| Formula | Symmetry | Case | lab value | Theory | Remark | Result |
|---|---|---|---|---|---|---|
| Mg4ZnS3Se2 | Cm | - | - | HSE06 | - | mean Mg–neighbor distance (4 nearest neighbors) 2.500 Å |
| TiRuO3 | R-3 | neutral carbon at an interstitial site, 40-atom cell | - | HSE06 | - | calculated largest energy gap near the Fermi level 1.502 eV; calculated E_LUMO − E_HOMO 1.502 eV |
| ordered AgBr0.5Cl1.5 | Pm | freestanding sheet, 2 layers | - | r2SCAN+D3(BJ) | - | density of states within about 0.2 eV of the Fermi energy 0.749 states/eV per atom |
| SrPd2Zn | C2/m | neutral interstitial zinc, 36-atom cell, from the pure elements | - | r2SCAN+SOC | doubtful: it includes the strain energy of another functional's geometry | defect formation enthalpy ΔHf 2.2 eV |
| Fe2Pd | Fd-3m | neutral palladium on the iron site, 24-atom cell, Pd-rich | - | r2SCAN | - | defect formation enthalpy ΔHf 0.2 eV |
| Ca2LaIr(001) | Pnma | 9.8 Å film | - | SCAN+rVV10 | - | density of states within about 0.2 eV of the Fermi energy 0.723 states/eV per atom |
| ordered Fe8In0.5Ga0.5 | C2/m | - | - | HSE06 | - | magnetic moment 2.4 μB per atom |
| LuTlPo2(11-20) | R-3m | 4.4 Å film | - | PET-MAD-S 1.6 (machine-learned potential) | - | surface energy γ 0.3 J/m² |
| Y2IrIn | P4/mmm | - | - | BEEF-vdW | doubtful | density of states within about 0.2 eV of the Fermi energy 0.509 states/eV per atom |
| YZr5In6(001) | Immm | 13.4 Å film | - | optPBE-vdW | - | density of states within about 0.2 eV of the Fermi energy 0.920 states/eV per atom |
| Ca2Pd3Ag | P63/mmc | neutral Ag vacancy, 36-atom cell | - | SOGGA11 | - | density of states within about 0.4 eV of the Fermi energy 0.410 states/eV per atom |
| modified-fluorite ruthenium oxide | - | iridium-on-ruthenium substitution, 1 in 8 | - | vdW-DF-cx | - | density of states within about 0.4 eV of the Fermi energy 0.492 states/eV per atom |
| magnesium tin nitride (MgSnN2) | I-42d | (110) surface plane, 5.1 Å film | bulk MgSnN2 (alloy, Fm-3m): band gap = 2.3 eV | MS1 | - | calculated electronic band gap 0.8 eV |
| GeSeTe | P3m1 | freestanding sheet, 1 layer | - | r2SCAN+rVV10 | doubtful | work function 5.3 eV |
| Ca4La2As3O2 | I4/mmm | - | - | optB86b-vdW | doubtful | density of states within about 0.4 eV of the Fermi energy 0.255 states/eV per atom |
| Y5Ge3 | P6_3/mcm | bismuth-on-yttrium substitution (8-fold site), 1 in 20 | - | HISS | - | density of states within about 0.4 eV of the Fermi energy 0.401 states/eV per atom |
| YSiTe3 | P-31m | freestanding sheet, 3 layers | - | HISS | - | electron affinity (EA) 4.6 eV |
| barium cobaltite (BaCoO3) | Cmcm | (100) surface plane, 11.4 Å film | - | r2SCAN | - | mean nearest-neighbour distance 1.998 Å; z_max − z_min of the slab's atomic positions 10.98 Å; shortest interatomic distance 1.797 Å |
| PtSbAs | P2_13 | neutral arsenic on the platinum site, 48-atom cell, from the pure elements | - | PET-OMAD-S+D3(BJ) (machine-learned potential) | - | defect formation enthalpy ΔHf 2.3 eV |
| ZrTiAg | - | (101) film, about 10 Å thick, with Zn for the outermost Ag | - | r2SCAN | - | magnetic moment 0.1 μB per atom |
| As14InTe20 | R3 | - | - | rVV10 | - | unit-cell edge length a 11.07 Å; unit cell dimension c 29.26 Å |
| Mg2ZrPt3 | P4/mmm | neutral Pt vacancy (next to 4 Mg, 4 Pt and 4 Zr), 24-atom cell, from the pure elements | - | MS-B86bl | doubtful: it includes the strain energy of another functional's geometry | defect formation enthalpy ΔHf 2.5 eV |
| BaYAgTe3 | Cmcm | - | - | r2SCAN+D3(BJ)+SOC | - | calculated largest energy gap near the Fermi level 0.861 eV; calculated E_LUMO − E_HOMO 0.861 eV |
| Ca3Pd2Au | - | thin (110)-oriented layer, about 7 Å thick, with Ag for the outermost Au | - | r2SCAN | - | density of states within about 0.2 eV of the Fermi energy 0.313 states/eV per atom |